Calculated properties

compound; symmetry; theory; remark; result; expt.
As₄CdGa₂Ge; #121; DFT-HSE06; -; "calculated minimum direct energy gap 0.91 eV; calculated band gap with SOC 0.80 eV"; -
HfO₆Ti₂; #12; DFT-HSE06; -; calculated minimum direct energy gap 4.90 eV; -
spinel cadmium thioaluminate; #227; DFT-HSE06; -; "calculated minimum direct energy gap 3.54 eV; calculated band gap with SOC 3.49 eV"; "CdAl2S4 (I-4): band gap = 3.82 eV (single crystal, 295 K, transmittance and reflectance); CdAl2S4 (tetragonal, I-4): band gap = 4.2 eV (approximate)"
Al₂ErO₆Y; #26; DFT-HSE06; 4f levels left out; calculated minimum direct energy gap 7.58 eV; -